Q: What does HSE give for MoCaSr2O6 (Fm-3m) (P = 4 GPa)?
A: The calculated electronic band gap is 3.47 eV.
When MoCaSr2O6 (P21/c) at ambient pressure is measured, the band gap is 2.7 eV (powder, diffuse reflectance).

Task: estimate the PBE0@PBE result for ordered Rb0.5Na0.5O4Br (R3m) (with the lattice vectors of RbNaO8Cl2).
Answer: calculated electronic band gap 5.13 eV

Q: What does GGA-PBEsol give for Zn3WN4 (Pmc21)?
A: The calculated electronic band gap is 0.72 eV.
As measured, Zn3WN4 (Pmn21) has a band gap of 4.0 eV (powder, diffuse reflectance).

Q: What does PBEsol+SOC give for a free-standing 2D crystal of ordered Sn0.5Ge0.5Se?
A: The calculated electronic band gap is 0.75 eV.